Calculated properties

* cubic Co3O4, pressure: 1.5 GPa: mBJ maximum atom-resolved spin moment 3.074 μ_B [experiment: Co3O4 (spinel, Fd-3m) at ambient pressure: ordered moment 3.26 μB (powder, for Co, 4.2 K, neutron diffraction)]
* ordered Cd0.25Zn0.75CrO3 [Im-3, cubic]: r²SCAN maximum atom-resolved spin moment 2.260 μ_B